Benchmark for KZnP (P63/mmc)

Volume. Calculations give 25.44 Å³/atom with MACE-MPA-0 (machine-learned potential), 23.46 Å³/atom with TM, 23.66 Å³/atom with WC, 23.61 Å³/atom with DFT (PBEsol), 23.31 Å³/atom with PBEsol+D3, 24.15 Å³/atom with r2SCAN meta-GGA, 24.73 Å³/atom with DFT (PBE), 24.67 Å³/atom with HSE06 hybrid DFT, 24.6 Å³/atom with LAK, 24.21 Å³/atom with PBE+D4, 22.69 Å³/atom with DFT-LDA, 25.97 Å³/atom with revPBE, 24.04 Å³/atom with AFQMC on the volume (with the RPA's size correction) and 24.59 Å³/atom with rVV10. In the lab it is 24.48 Å³/atom (diffraction).

Lattice constant a. Calculations give 4.06 Å with r2SCAN meta-GGA, 4.094 Å with DFT (PBE), 4.091 Å with HSE06 hybrid DFT and 4.042 Å with DFT (PBEsol). Experiment gives 4.09 Å (diffraction).

Lattice constant c. Calculations give 10.22 Å with DFT (PBE), 10.22 Å with HSE06 hybrid DFT, 10.06 Å with DFT (PBEsol) and 10.15 Å with r2SCAN meta-GGA. In the lab it is 10.14 Å (diffraction).